Formula	Space group	Theory	Cell volume per atom [Å3/atom]	experiment
ordered FeGa0.25Al0.75	Cmmm, orthorhombic	r2SCAN	12.9	-
SiNCl	Pca2_1, orthorhombic	r2SCAN+rVV10	17.3	-
plumbic oxide	P2/m, monoclinic	r2SCAN	14.9	PbO2 (P42/mnm): volume = 13.88 Å³/atom (diffraction)
Y2In4O9	P6_3cm, hexagonal	r2SCAN	13.8	-
Lu6Y4Te15	R-3c, rhombohedral	r2SCAN+D4	34.2	-
KB3CN2	Cmcm, orthorhombic	r2SCAN	13.0	-
TiSnWO7	P2_1/c, monoclinic	r2SCAN+rVV10	11.4	-
In3SeS4	Cm, monoclinic	r2SCAN	26.0	-
Ba3CoTa2O9	P-3m1	r2SCAN+U	13.7	-
realgar (arsenic monosulfide)	P2_1/c, monoclinic	optB86b-vdW	24.6	volume = 25.06 Å³/atom (293 K, diffraction)
ordered AlAs0.125P0.875	P2/m, monoclinic	r2SCAN	20.9	-
Nb2FeAl3	P63/mmc	r2SCAN	15.1	-
TaCd6Al2	I4/mmm, tetragonal	r2SCAN	19.8	-
ordered ZrGe0.75Si1.25	I-4m2, tetragonal	r2SCAN	17.3	-
calcium wolframate	P2/c, monoclinic	r2SCAN	12.7	CaWO4 (I41/a): volume = 13.03 Å³/atom (diffraction)
Bi20Se3	P-3m1, trigonal	r2SCAN+D4	34.6	-